Computed values

* TmTi31C32 (C2/m), compare: mixture: RPBE (remark: 4f levels left out) volume calculated with the RPBE functional 10.50 Å³ per atom, RPBE formation energy -0.740 eV/atom
* Ni9O14 (P-1): r2SCAN+U V/N 9.2 Å³ per atom
* TlGaI4 (P21/c), (10-1) surface: r2SCAN+rVV10 γ_surf 0.19 J/m²
* ordered BeTe0.25Se0.75 (P3m1), interstitial hydrogen: a hydrogen-like model (on r2SCAN+rVV10's band mass) (remark: a hydrogen-like estimate) defect acceptor level above the valence band edge 0.13 eV, distance of the deepest charge transition level from the closer band edge 0.13 eV
* TlOCN (Ima2): DD-RSH-CAM with spin-orbit coupling calculated difference between the lowest direct and fundamental band gaps (E_dir − Eg) in DD-RSH-CAM 0.00 eV
* orthorhombic beryllium silicon nitride (Pna21): DD-r2SCANH calculated energy band gap 7.53 eV
* Cs2Cu3O4 (R-3m): r2SCAN+U+rVV10 V/N 17.7 Å³ per atom
* magnesium hexafluorostannate (R-3): DD-r2SCANH with spin-orbit coupling calculated energy band gap 11.97 eV
* Ge2MoO6 (C2/m): r2SCAN+rVV10 crystallographic density Dx 6.31 g/cm3, formation energy ΔEcp relative to the most competing phases 33 meV/atom, cohesive energy per atom 5.42 eV/atom
* BeGa2Se4 (Pmn21): r2SCAN+rVV10 V/N 22.3 Å³ per atom
* Ba4Pb3TiO12 (R-3c): HSE06 hybrid DFT calculated energy band gap 1.75 eV
* CaLa2PdO6 (P21/c): r2SCAN meta-GGA V/N 13.7 Å³ per atom
* molybdenum dioxide (Pbcn): r2SCAN meta-GGA ΔEf -2.06 eV/atom [experiment: MoO2 (P21/c): formation enthalpy = -587.9 kJ/mol (298 K, Kubaschewski thermochemical tables)]
* Sr2HfSe4 (Pbca): the study of doping limits (r2SCAN+rVV10, against HSE06's band edges) n-type doping limit below the conduction band minimum -0.55 eV
* MnHfO3 (R3c): r2SCAN+U, with HSE06's ε∞ static εr 20.8
* HgAl2S4 (Fd-3m): HSE06 hybrid DFT calculated smallest direct gap 2.37 eV, calculated E_gap with SO coupling 2.34 eV